Calculated properties

ScIrCoIn (F-43m)
functional: GAM
calculated electronic band gap: 0.00 eV

Nb3W (Pm-3n), under +1.12% shear between [001] and [110]
functional: r2SCAN
mean nearest-neighbour distance: 2.683 angstrom
shortest Nb–neighbor distance in the first coordination shell: 2.609 angstrom
distance from niobium to the furthest atom in its first coordination sphere: 3.208 angstrom

NbNiCuIn (F-43m), cell parameters taken from HfNiCuIn
functional: PBEsol
net magnetization: 0.00 μ_B/atom

Ba2NiGe (R3m)
functional: PBEsol
⟨ρλ⟩ (orientational average): 35.97 10⁻¹⁶ Ω m²
basal-plane ρλ: 30.61 10⁻¹⁶ Ω m²
ρλ product along [001]: 55.41 10⁻¹⁶ Ω m²
Poisson's ratio νH in the Hill approximation: 0.344

PdAu2Zn2 (R-3m), pressure: 4.5 GPa
functional: PBEsol
remark: without LO-TO splitting
highest Γ-point phonon frequency: 196 cm-1

Ga3B2P5 (Imm2)
functional: r2SCAN+rVV10
volume per atom: 16.4 Å3/atom

Sn2PtS3Se3 (Cm)
functional: LDA
remark: doubtful: it relaxed to a cell whose proportions differ from the given one's by over 8%
volume per atom: 21.3 Å3/atom

ScCo2B2 (Fddd)
functional: r2SCAN
volume per atom: 11.0 Å3/atom

Ga2GeTe (I-42d)
functional: LDA
K0: 56 GPa

h-boron nitride, +0.75% strain applied along the [1-100] axis
functional: GFN1-xTB (tight binding)
volume per atom: 9.4 Å3/atom
experiment: unstrained BN (P63/mmc): volume 9.04 Å³/atom (diffraction)

Ag2SiS3 (Cc)
functional: HISS
CBM effective mass: 0.25 m_0

Hf2InN (R-3m)
functional: rev-vdW-DF2
density of states within about 0.2 eV of the Fermi energy: 0.371 states/eV per atom
Fermi velocity averaged over the Fermi surface: 4.467 10⁵ m/s

CO2 (C2221)
functional: LDA
calculated minimum direct band gap: 7.067 eV

In3AlAs2Sb2 (Cmm2)
functional: mBEEF
formation energy from the elements: -0.28 eV/atom

LiCd2GaS4 (I-42m), +3% biaxial strain in the (001) plane
functional: LDA
strain energy: 5.241 meV atom⁻¹
mean in-plane normal stress in the tension-positive convention: 1.313 GPa

LaYCu2O4 (P-3m1)
functional: SevenNet-l3i5+D3(BJ) (machine-learned potential)
volume per atom: 16.7 Å3/atom